- MgCd3Zn2Te6 (P3m1): BLYP heat of formation -0.59 eV/atom
- ordered Hf0.75Zr0.25O2 (P-4m2, tetragonal): DFT-PBE heat of formation -3.41 eV/atom
- rock-salt NaBr: DFT-PBEsol mean high-frequency relative permittivity 2.937, n∞ (orientational average) 1.714, double refraction (ne − no) 0.000 [lab value: electronic permittivity 2.59, refractive index 1.6412 (at 589.3 nm)]
- ordered Sc2Se1.5Te1.5 (C2, monoclinic): DFT-PBEsol (remark: doubtful) a 11.43 Å
- ordered W0.5Mo0.5Te2, sheet, biaxial in-plane strain ε = +1.2%: HSE03 theoretical minimum direct band gap 1.390 eV
- rock-salt LiBr (Fm-3m, cubic): DFT-PBEsol (remark: without LO-TO splitting) ω_max(Γ) 181 cm⁻¹ [lab value: LiBr (Fm-3m): highest zone-centre phonon 170 cm⁻¹ (film, far-infrared transmission)]
- RhCo2 (C2/m, monoclinic), [010] axis strained uniaxially by -2%: DFT (LDA) total magnetic moment per atom 1.01 μB/atom
- GeSi2 (C2/m, monoclinic): DFT-HSE06 theoretical minimum direct band gap 1.729 eV
- InGa3Al2As6 (C2, monoclinic): DFT-PBE minimum first-shell distance around Al 2.484 Å, maximum first-shell bond length around aluminum 2.504 Å
- YSc3Al2N6 (C2, monoclinic): DFT-PBE a 5.534 Å, unit-cell parameter b 9.384 Å, unit cell dimension c 5.526 Å, mass density 4.485 g/cc, ⟨dNN⟩ 2.139 Å, lattice parameter β (conventional cell) 111.0 degrees
- YTlGe (Cmcm, orthorhombic): MACE-MPA-0 (machine-learned potential) heat of formation -0.37 eV/atom
- In7P3Sb4 (R3m, rhombohedral): PW91 (remark: doubtful: it includes the strain energy of another functional's geometry) heat of formation -0.12 eV/atom
- RbCdBr3 (Pm-3m, cubic): DFT (LDA) (remark: without LO-TO splitting) ω_max(Γ) 176 cm⁻¹
- SnZnTe2, sheet, -1.5% biaxial strain in its plane: DFT-PBE (remark: without LO-TO splitting) ω_max(Γ) 207 cm⁻¹
- In2NP (P-4m2, tetragonal): DFT (LDA) elastic modulus C44 45.72 GPa, ν (Hill average) 0.330, hardness (Vickers, empirical estimate) 5.651 GPa, longitudinal wave speed cL in a polycrystal 5.040 km/s, transverse sound velocity vt of the polycrystalline aggregate 2.541 km/s, elastic Debye temperature θD 314.2 K
- Fe (I4/mmm), +1.6% biaxial strain in the (001) plane: DFT (LDA) total magnetic moment per atom 0.00 μB/atom [lab value: Fe (bct, I4/mmm): saturation moment per atom 2.2 μB (40 K, 0.8 nm film on MgO(001), Au capped, polarised neutron reflection)]
- AgVP2 (R-3m, rhombohedral): DFT-PBEsol average volume per atom 14.7 Å^3/atom
- ordered LiTa0.5Nb0.5O3 (R3, rhombohedral), (0001)-plane biaxial strain: +2%, cell clamped out of plane: HSE06@PBE theoretical minimum direct band gap 5.404 eV
- Cd3S2Se (P3m1), +0.75% biaxial strain in the (0001) plane: DFT-PBE average electron effective mass 0.09 m_0
- Mo2Fe (Fmmm, orthorhombic): DFT-PBE spin polarisation near the Fermi level 4.45 %, highest spin magnetic moment among all atomic sites 2.207 μB
- WMo3Se8 (Pmm2), +0.75% biaxial strain in the (010) plane: r²SCAN+rVV10 harmonic mean of the directional hole effective masses 0.866 m_0
- CoGa2 (P4/mmm, tetragonal): PET-OMat-S (machine-learned potential) elastic modulus C44 48.93 GPa, ν (Hill average) 0.296, longitudinal wave speed cL in a polycrystal 4.930 km/s, transverse sound velocity vt of the polycrystalline aggregate 2.652 km/s, elastic Debye temperature θD 360.3 K
- Ge2Bi2Te5 (Cm, monoclinic), (100) plane strained biaxially by +1%: DFT-PBE E_strained − E_unstrained 1.622 meV atom⁻¹, average in-plane stress (σxx + σyy)/2 (tensile > 0) 0.771 GPa
- LiBiO3 (R-3): DFT-PBEsol theoretical bandgap energy 1.11 eV [lab value: LiBiO3 (Pccn): optical gap 1.8 eV (diffuse reflectance)]